Calculated properties

According to DFT-r2SCAN, Cs4 Pb2 Sn7 in Imm2, #44 has a formation energy of -0.30 eV per atom.
According to DFT-r2SCAN, Cu2 Ga2 Nd1 in I4/mmm, #139 has a density of 7.72 g/cm³, an energy above competing phases of 42 meV/atom and a states at Fermi level of 0.48 per eV per atom.
At the DFT-r2SCAN level, Ge7 Li7 Mn7 Ni6 in R3, #146 shows a formation energy of -0.30 eV per atom.
Experimentally, SiAs2 (Pbam) has a formation enthalpy of -11.1 kJ/mol (298 K, direct synthesis drop calorimetry). According to DFT-r2SCAN, SiAs2 in P-42m has a formation energy of 0.03 eV per atom.
According to DFT-HSE06, CdB2O4 in C2 has a calculated band gap of 5.18 eV.
At the r2SCAN+rVV10 level, TlYAgTe4 in P4/nmm shows a density of 7.38 g/cm³, an energy above competing phases of 0 meV/atom, a cohesive energy of 3.57 eV/atom and a states at Fermi level of 0.26 per eV per atom.
According to r2SCAN+U+rVV10, Rb2NaCrF5 in I4/mmm has a formation energy of -2.92 eV per atom.
According to DFT-r2SCAN, Ba2 K1 Nb3 O10 in I4mm, #107 has a magnetic moment of 0.00 μB per atom.
According to r2SCAN+U, Cs3CoO3(O2) in C2/m has a density of 3.98 g/cm³ and an energy above competing phases of 74 meV/atom.
At the DFT-HSE06 level, Mg1 N1 Na1 in P-421m, #113 shows a calculated least direct gap of 1.81 eV.
At the DFT-PBE level, Os2 Si3 Ti2 W2 in Ima2, #46 shows a volume of 14.7 Å³ per atom.
Measurements on BeS (F-43m) find a cohesive energy of 824 kJ/mol (heats of formation). At the diffusion Monte Carlo on cohesion (with LDA's fixed nodes) level, B3 BeS shows a cohesive energy by diffusion Monte Carlo of 4.40 eV per atom.
At the r2SCAN+U level, Co1 F6 Fe1 Li1 in P321, #150 shows a largest atomic moment of 4.09 μB, a magnetisation of 0.24 T and a lead of parallel spins over the best other order of -48 meV per magnetic atom.
At the DFT-r2SCAN level, Al1 Pt4 Si1 in P4/nmm, #129 shows a formation energy of -0.85 eV per atom.
According to r2SCAN+rVV10, C2 K2 Pt1 in P-3m1, #164 has a calculated least direct gap of 1.09 eV.
According to DFT-r2SCAN, Zr3Ru3SiAs2 in P-62m has a density of 8.61 g/cm³, a cohesive energy of 6.18 eV/atom and a states at Fermi level of 0.57 per eV per atom.
At the DFT-r2SCAN level, C3 Ru1 Ta4 in P3m1, #156 shows a calculated band gap of 0.00 eV.
Experimentally, Ir1 S2 (Pnma) has a formation enthalpy of -133 kJ/mol (298 K). According to DFT-r2SCAN, Ir1 S2 in P-3m1, #164 has a formation energy of -0.38 eV per atom.
When Cu2MgSnS4 (I-42m) is measured, the band gap is 1.6 eV. According to DFT-HSE06, Cu2MgSnS4 in I-42m has a calculated least direct gap of 1.58 eV, a density of 3.96 g/cm³ and an energy above competing phases of -9 meV/atom.
At the DFT-r2SCAN level, Cr2 F6 K1 in Cmcm, #63 shows a density of 3.50 g/cm³, an energy above competing phases of 87 meV/atom and a cohesive energy of 4.39 eV/atom.
Experiment gives FeCl3 (R-3) an ordered moment of 4.3 μB (for Fe, 4.2 K, neutron diffraction). According to r2SCAN+rVV10, molysite (FeCl3) in R-3 has a largest atomic moment of 3.96 μB, a magnetisation of 0.00 T and a lead of parallel spins over the best other order of -8 meV per magnetic atom.
According to DFT-HSE06, CaNbO2N in Pmc21 has a calculated least direct gap of 2.93 eV, a density of 4.82 g/cm³ and an energy above competing phases of 32 meV/atom.
At the DFT-r2SCAN level, Li1 N3 in C2/m, #12 shows a volume of 10.7 Å³ per atom.
At the DFT-r2SCAN level, CuBe2AlSe4 in I-42m shows a formation energy of -0.82 eV per atom.